Simulation summary

compound & symmetry & observed & functional & result \\
\hline
magnesium oxide MgO & - & shear modulus = 128 GPa (recommended reference value G0, fully dense), Young's modulus = 300 GPa (rock-salt), Poisson's ratio = 0.18 (rock salt, 293 K), C11 = 297.1 GPa (rocksalt, single crystal, Brillouin scattering), C12 = 96 GPa & HSE06+D3 & isotropic shear modulus 147 GPa; isotropic Young's modulus 348 GPa; isotropic Poisson's ratio 0.179; elastic constant C11 352 GPa; elastic constant C12 94.9 GPa; elastic constant C13 94.9 GPa \\
frankdicksonite (BaF₂) & - & shear modulus = 25.1 GPa (frankdicksonite, 298 K), Young's modulus = 65.6 GPa (295 K, Hill average of single-crystal elastic constants), Poisson's ratio = 0.303 (295 K, Hill average of single-crystal elastic constants), C11 = 89.1 GPa (single crystal, 300 K, adiabatic), C12 = 40.3 GPa (fluorite, single crystal) & r2SCAN meta-GGA & isotropic shear modulus 25.6 GPa; isotropic Young's modulus 67.5 GPa; isotropic Poisson's ratio 0.316; elastic constant C11 94.2 GPa; elastic constant C12 44.6 GPa; elastic constant C13 44.6 GPa \\
matlockite-type BaClF & P4/nmm & C11 = 71.9 GPa (sound velocities), C12 = 28.2 GPa (sound velocities), C13 = 31.9 GPa (sound velocities) & LAK & isotropic shear modulus 21.2 GPa; isotropic Young's modulus 55.8 GPa; isotropic Poisson's ratio 0.316; elastic constant C11 81.2 GPa; elastic constant C12 28.9 GPa; elastic constant C13 41.2 GPa \\
paraelectric SbSI & Pnma & - & SCAN & isotropic shear modulus 12.2 GPa; isotropic Young's modulus 29.7 GPa; isotropic Poisson's ratio 0.217; elastic constant C11 23.8 GPa; elastic constant C12 6.2 GPa; elastic constant C13 9.0 GPa \\
AlB2-type TaB₂ & P6/mmm & shear modulus = 228 GPa (powder), Young's modulus = 551 GPa & r2SCAN+rVV10 & isotropic shear modulus 209 GPa; isotropic Young's modulus 516 GPa; isotropic Poisson's ratio 0.232; elastic constant C11 631 GPa; elastic constant C12 148 GPa; elastic constant C13 220 GPa \\
PbF2 & Fm-3m & shear modulus = 22.97 GPa (fluorite, single crystal, 300 K, Hill average of single-crystal constants, ultrasonic pulse), Young's modulus = 60.6 GPa (β), Poisson's ratio = 0.333 (fluorite, 300 K, Hill average of single-crystal elastic constants, ultrasonic pulse), C11 = 88.8 GPa (fluorite, single crystal), C12 = 47.1 GPa (at room temperature) & LAK & isotropic shear modulus 23.8 GPa; isotropic Young's modulus 64.7 GPa; isotropic Poisson's ratio 0.357; elastic constant C11 109 GPa; elastic constant C12 58.5 GPa; elastic constant C13 58.5 GPa \\
PrFe4P12 & Im-3 & - & DFT (PBEsol) & isotropic shear modulus 126 GPa; isotropic Young's modulus 304 GPa; isotropic Poisson's ratio 0.209; elastic constant C11 355 GPa; elastic constant C12 83.9 GPa; elastic constant C13 83.9 GPa \\
FeV2O4 & Fd-3m & - & r2SCAN+D4 & isotropic shear modulus 67.1 GPa; isotropic Young's modulus 182 GPa; isotropic Poisson's ratio 0.353; elastic constant C11 288 GPa; elastic constant C12 164 GPa; elastic constant C13 164 GPa \\
alpha-Ti & - & shear modulus = 44 GPa (hexagonal), Young's modulus = 116 GPa (ultrasonic pulse-echo), Poisson's ratio = 0.34 (>99% pure), C11 = 162.4 GPa (single crystal, 300 K), C12 = 92 GPa (hcp), C13 = 68 GPa (hcp, 4 K) & r2SCAN meta-GGA & isotropic shear modulus 53.6 GPa; isotropic Young's modulus 139 GPa; isotropic Poisson's ratio 0.302; elastic constant C11 190 GPa; elastic constant C12 87.2 GPa; elastic constant C13 76.4 GPa \\
bismuth gallium oxide Bi₂Ga₄O₉ & Pbam & - & RPBE & isotropic shear modulus 46.4 GPa; isotropic Young's modulus 116 GPa; isotropic Poisson's ratio 0.252; elastic constant C11 116 GPa; elastic constant C12 53.9 GPa; elastic constant C13 41.7 GPa \\
half-Heusler ZrNiSn & - & shear modulus = 75.1 GPa (half-Heusler, isotropic polycrystal, printed as c44, RUS), Young's modulus = 187.7 GPa (half-Heusler, polycrystal, hot-pressed, RUS), Poisson's ratio = 0.262 (half-Heusler, polycrystal, RUS) & r2SCAN+D4 & isotropic shear modulus 82.3 GPa; isotropic Young's modulus 205 GPa; isotropic Poisson's ratio 0.245; elastic constant C11 262 GPa; elastic constant C12 70.4 GPa; elastic constant C13 70.4 GPa \\
chalcopyrite CuGaS2 & I-42d & - & HSE06 hybrid DFT & isotropic shear modulus 37.6 GPa; isotropic Young's modulus 97.3 GPa; isotropic Poisson's ratio 0.295; elastic constant C11 109 GPa; elastic constant C12 61.9 GPa; elastic constant C13 64.7 GPa \\
YAlO3 & Pnma & - & revPBE+D3 & isotropic shear modulus 118 GPa; isotropic Young's modulus 296 GPa; isotropic Poisson's ratio 0.248; elastic constant C11 302 GPa; elastic constant C12 127 GPa; elastic constant C13 124 GPa \\
rock-salt CaTe & Fm-3m & - & B3LYP & isotropic shear modulus 24.2 GPa; isotropic Young's modulus 59.4 GPa; isotropic Poisson's ratio 0.227; elastic constant C11 76.7 GPa; elastic constant C12 16.1 GPa; elastic constant C13 16.1 GPa \\
ZnGa₂O₄ spinel & - & Young's modulus = 227 GPa (polycrystal) & vdW-DF2 & isotropic shear modulus 72.9 GPa; isotropic Young's modulus 188 GPa; isotropic Poisson's ratio 0.289; elastic constant C11 207 GPa; elastic constant C12 119 GPa; elastic constant C13 119 GPa \\
tiemannite (HgSe) & - & shear modulus = 14.8 GPa (isotropic average of measured elastic constants), Poisson's ratio = 0.361 (isotropic average of measured elastic constants), C11 = 61 GPa (300 K), C12 = 44 GPa (300 K) & PBE+D3 & isotropic shear modulus 12.5 GPa; isotropic Young's modulus 34.4 GPa; isotropic Poisson's ratio 0.381; elastic constant C11 56.7 GPa; elastic constant C12 44.3 GPa; elastic constant C13 44.3 GPa \\
rhenium phosphide Re₂P & Pnma & - & PBE0 & isotropic shear modulus 220 GPa; isotropic Young's modulus 543 GPa; isotropic Poisson's ratio 0.235; elastic constant C11 746 GPa; elastic constant C12 212 GPa; elastic constant C13 217 GPa \\
rock-salt LiCl & - & shear modulus = 20.04 GPa (rock salt, 300 K, Hill average of single-crystal constants, ultrasonic pulse), Young's modulus = 47.97 GPa (NaCl structure, polycrystal, 298 K, Voigt-Reuss-Hill average of single-crystal constants, from single-crystal elastic constants), Poisson's ratio = 0.217 (rock salt, 300 K, Hill average of measured single-crystal constants, ultrasonic pulse), C11 = 49.4 GPa (single crystal, 300 K), C12 = 22.8 GPa (rock-salt, single crystal, 298 K) & r2SCAN+rVV10 & isotropic shear modulus 25.7 GPa; isotropic Young's modulus 62.6 GPa; isotropic Poisson's ratio 0.217; elastic constant C11 66.8 GPa; elastic constant C12 22.0 GPa; elastic constant C13 22.0 GPa \\
GdAlO3 perovskite & Pnma & shear modulus = 120 GPa (perovskite, isotropic aggregate value) & PBE+D3 & isotropic shear modulus 114 GPa; isotropic Young's modulus 286 GPa; isotropic Poisson's ratio 0.251; elastic constant C11 286 GPa; elastic constant C12 119 GPa; elastic constant C13 118 GPa \\
rock-salt LiBr & Fm-3m & shear modulus = 15.06 GPa (rock salt, 295 K, Hill average of single-crystal elastic constants, ultrasonic pulse), Young's modulus = 37.67 GPa (NaCl structure, polycrystal, 298 K, Voigt-Reuss-Hill average of single-crystal constants, from single-crystal elastic constants), Poisson's ratio = 0.267 (single crystal, 300 K), C11 = 39.4 GPa (rocksalt), C12 = 18.7 GPa (295 K) & optB86b-vdW & isotropic shear modulus 19.2 GPa; isotropic Young's modulus 46.9 GPa; isotropic Poisson's ratio 0.223; elastic constant C11 51.3 GPa; elastic constant C12 16.7 GPa; elastic constant C13 16.7 GPa \\
clausthalite (PbSe) & - & shear modulus = 25.9 GPa (clausthalite), Young's modulus = 65.2 GPa (300 K, from measured sound speeds, ultrasonic pulse-echo), Poisson's ratio = 0.29 (300 K, from measured sound speeds, ultrasonic pulse-echo), C11 = 123.7 GPa (300 K), C12 = 19.3 GPa (rock salt, 298 K) & rev-vdW-DF2 & isotropic shear modulus 28.7 GPa; isotropic Young's modulus 72.6 GPa; isotropic Poisson's ratio 0.262; elastic constant C11 131 GPa; elastic constant C12 10.7 GPa; elastic constant C13 10.7 GPa \\
cubic RbBH4 & F-43m & - & LAK & isotropic shear modulus 9.60 GPa; isotropic Young's modulus 24.3 GPa; isotropic Poisson's ratio 0.267; elastic constant C11 42.3 GPa; elastic constant C12 5.0 GPa; elastic constant C13 5.0 GPa \\
θ-CuAl₂ & I4/mcm & shear modulus = 41.4 GPa (4.2 K, ultrasonic pulse-echo), Young's modulus = 109.9 GPa (theta phase, 4.2 K, pulse-echo-overlap ultrasound), Poisson's ratio = 0.34 (4.2 K, ultrasonic pulse-echo) & revTPSS & isotropic shear modulus 46.9 GPa; isotropic Young's modulus 123 GPa; isotropic Poisson's ratio 0.317; elastic constant C11 195 GPa; elastic constant C12 75.4 GPa; elastic constant C13 64.1 GPa \\
hexagonal CrH & - & - & r2SCAN meta-GGA & isotropic shear modulus 98.7 GPa; isotropic Young's modulus 212 GPa; isotropic Poisson's ratio 0.0757; elastic constant C12 4.1 GPa; elastic constant C13 33.8 GPa; elastic constant C33 196 GPa \\